Computed values

cubic SbK3 was studied in GGA-PBE (remark: doubtful), where its one-third of the trace of the high-frequency dielectric tensor equals 7.735 and its orientationally averaged refractive index in the long-wavelength limit equals 2.781. As measured, unstrained AlSb (zincblende, F-43m) has an electronic permittivity of 9.88 (300 K). Within GGA-PBE, wurtzite AlSb (-2% biaxial strain in the (10-10) plane) (remark: doubtful) is found to have a one-third of the trace of the high-frequency dielectric tensor of 11.58. orthorhombic SnSi4C5 in Imm2, #44 (-0.5% biaxial strain in the (001) plane) was studied in GGA-PBEsol (remark: doubtful), where its one-third of the trace of the high-frequency dielectric tensor equals 7.699 and its orientationally averaged refractive index in the long-wavelength limit equals 2.775. As measured, Cu3TaS4 (P-43m) has a refractive index of 2.19 (film, at 852 nm, optical interference fringes). Within r2SCAN meta-GGA, sulvanite-type Cu3TaS4 in P-43m, #215 is found to have a one-third of the trace of the high-frequency dielectric tensor of 5.998, an orientationally averaged refractive index in the long-wavelength limit of 2.449 and a signed birefringence (nε − nω) of 0.000. orthorhombic Li2PNO2 in Cmc2_1, #36 was studied in GGA-PBE, where its one-third of the trace of the high-frequency dielectric tensor equals 2.988 and its orientationally averaged refractive index in the long-wavelength limit equals 1.728. Within GGA-PBE, cubic Li3SrInTe4 in P-43m, #215 (remark: doubtful) is found to have a one-third of the trace of the high-frequency dielectric tensor of 5.802 and an orientationally averaged refractive index in the long-wavelength limit of 2.409. Within GGA-PBEsol, spinel Y2CdS4 in Fd-3m (+1% biaxial strain in the (001) plane, other dimensions held) (remark: doubtful) is found to have a one-third of the trace of the high-frequency dielectric tensor of 6.404 and an orientationally averaged refractive index in the long-wavelength limit of 2.531. Within GGA-PBE, cubic Rb2PdCl6 in Fm-3m, #225 (on the lattice of Cs2PdCl6) is found to have a one-third of the trace of the high-frequency dielectric tensor of 2.982, an orientationally averaged refractive index in the long-wavelength limit of 1.727 and a signed birefringence (nε − nω) of 0.000. When unstrained TiO2 (phase not stated) is measured, the refractive index is 2.49 (at 760 nm). When unstrained TiO2 (rutile, P42/mnm) is measured, the electronic permittivity is 7.3 (square of refractive index). orthorhombic TiO2 in Pnma, #62 (+1.5% shear strain between [100] and [010]) was studied in PBEsol+U, where its one-third of the trace of the high-frequency dielectric tensor equals 4.075 and its orientationally averaged refractive index in the long-wavelength limit equals 2.019. When unstrained CdS (wurtzite, P63mc) is measured, the electronic permittivity is 5.31 and the refractive index is 2.529. Within GGA-PBE, wurtzite CdS (-0.8% biaxial strain in the (0001) plane) (remark: doubtful) is found to have a one-third of the trace of the high-frequency dielectric tensor of 6.105 and an orientationally averaged refractive index in the long-wavelength limit of 2.471. chalcopyrite MgSiAs2 in I-42d, #122 was studied in GGA-PBEsol (remark: doubtful), where its one-third of the trace of the high-frequency dielectric tensor equals 10.33 and its orientationally averaged refractive index in the long-wavelength limit equals 3.213. monoclinic CuSbBr4 in P2/m, #10 was studied in DFT-LDA (remark: doubtful), where its one-third of the trace of the high-frequency dielectric tensor equals 10.32 and its orientationally averaged refractive index in the long-wavelength limit equals 3.213. CsNaPb2Br6 in P4/mmm was studied in GGA-PBEsol (remark: doubtful), where its one-third of the trace of the high-frequency dielectric tensor equals 4.526 and its orientationally averaged refractive index in the long-wavelength limit equals 2.127. Within GGA-PBEsol, rhombohedral InBPSb in R3m, #160 (remark: doubtful) is found to have a one-third of the trace of the high-frequency dielectric tensor of 13.71 and an orientationally averaged refractive index in the long-wavelength limit of 3.703. double perovskite Sr2MgMoO6 in I4/m, #87 was studied in GGA-PBE, where its one-third of the trace of the high-frequency dielectric tensor equals 4.781, its orientationally averaged refractive index in the long-wavelength limit equals 2.187 and its signed birefringence (nε − nω) equals 0.011. monoclinic B4As3Sb in Cm, #8 was studied in GGA-PBEsol (remark: doubtful), where its one-third of the trace of the high-frequency dielectric tensor equals 10.40 and its orientationally averaged refractive index in the long-wavelength limit equals 3.225. In the lab, HfO2 (phase not stated) shows an electronic permittivity of 4 (from refractive index squared) and a refractive index of 1.95 (infrared). Within r2SCAN meta-GGA, tetragonal HfO2 in P4_2/nmc, #137 is found to have a one-third of the trace of the high-frequency dielectric tensor of 4.729, an orientationally averaged refractive index in the long-wavelength limit of 2.175 and a signed birefringence (nε − nω) of -0.109. Within GGA-PBE, trigonal InAl3N4 in P3m1, #156 is found to have a one-third of the trace of the high-frequency dielectric tensor of 5.305. GeSi5N8 in I-4 (+4.5% biaxial strain in the (100) plane) was studied in r²SCAN+D3(BJ)-ATM, where its one-third of the trace of the high-frequency dielectric tensor equals 4.699 and its orientationally averaged refractive index in the long-wavelength limit equals 2.168. Within GGA-PBEsol, trigonal ThSn2O6 in P-31m, #162 is found to have a one-third of the trace of the high-frequency dielectric tensor of 4.301, an orientationally averaged refractive index in the long-wavelength limit of 2.074 and a signed birefringence (nε − nω) of -0.054. Within GGA-PBEsol, rhombohedral BiGaS3 in R3c, #161 (on the lattice of BiInS3) (remark: doubtful) is found to have a one-third of the trace of the high-frequency dielectric tensor of 12.30 and an orientationally averaged refractive index in the long-wavelength limit of 3.507. Within DFT-LDA, cubic CeOSe in F-43m, #216 (remark: doubtful) is found to have a one-third of the trace of the high-frequency dielectric tensor of 13.80 and an orientationally averaged refractive index in the long-wavelength limit of 3.715. In the lab, RbF (Fm-3m) shows an electronic permittivity of 2 (from n squared) and a refractive index of 1.388 (at 2000 nm). Within revPBE, rock-salt RbF in Fm-3m, #225 is found to have a one-third of the trace of the high-frequency dielectric tensor of 1.978, an orientationally averaged refractive index in the long-wavelength limit of 1.406 and a signed birefringence (nε − nω) of 0.000. As measured, unstrained MgSb2O6 (bystromite, P42/mnm) has a refractive index of 1.885 (at 589 nm). byströmite (MgSb2O6) (+3% biaxial strain in the (001) plane) was studied in GGA-PBE (remark: doubtful), where its one-third of the trace of the high-frequency dielectric tensor equals 4.454 and its orientationally averaged refractive index in the long-wavelength limit equals 2.111. Within GGA-PBEsol, CuAu-type GaInP2 (+0.8% biaxial strain in the (001) plane) (remark: doubtful) is found to have a one-third of the trace of the high-frequency dielectric tensor of 11.45. Within GGA-PBE, cubic perovskite PbHfO3 is found to have a one-third of the trace of the high-frequency dielectric tensor of 6.564, an orientationally averaged refractive index in the long-wavelength limit of 2.562 and a signed birefringence (nε − nω) of 0.000. Experiment gives unstrained La2O3 (P-3m1) an electronic permittivity of 4 (refractive index squared) and a refractive index of 2.03 (at 589 nm). A-type La2O3 (-3% biaxial strain in the (11-20) plane) was studied in GGA-PBE, where its one-third of the trace of the high-frequency dielectric tensor equals 4.900 and its orientationally averaged refractive index in the long-wavelength limit equals 2.214. Within GGA-PBE, trigonal YScInN3 in P3m1, #156 is found to have a one-third of the trace of the high-frequency dielectric tensor of 9.134. trigonal Ca2BiCl in P3m1, #156 was studied in GGA-PBEsol (remark: doubtful), where its one-third of the trace of the high-frequency dielectric tensor equals 6.296 and its orientationally averaged refractive index in the long-wavelength limit equals 2.509. Within GGA-PBEsol, tetragonal ZrTiCo2Bi2 in P-4m2, #115 (remark: doubtful) is found to have a one-third of the trace of the high-frequency dielectric tensor of 21.36 and an orientationally averaged refractive index in the long-wavelength limit of 4.622. TiSi2C3 in I-4m2 (+2% biaxial strain in the (001) plane) was studied in GGA-PBE (remark: doubtful), where its one-third of the trace of the high-frequency dielectric tensor equals 10.89. Within GGA-PBEsol, tetragonal Ba2TiPbO6 in I4/m, #87 (on the lattice of Ba2ZrPbO6) (remark: doubtful) is found to have a one-third of the trace of the high-frequency dielectric tensor of 6.698 and an orientationally averaged refractive index in the long-wavelength limit of 2.588.